DFT results

Q: What does DFT (PBEsol) give for L12 PtFe3 (space group Pm-3m)?
A: The cell volume per atom is 12.4 Å³ per atom.
In experiments on it, the volume is 12.97 Å³/atom (diffraction).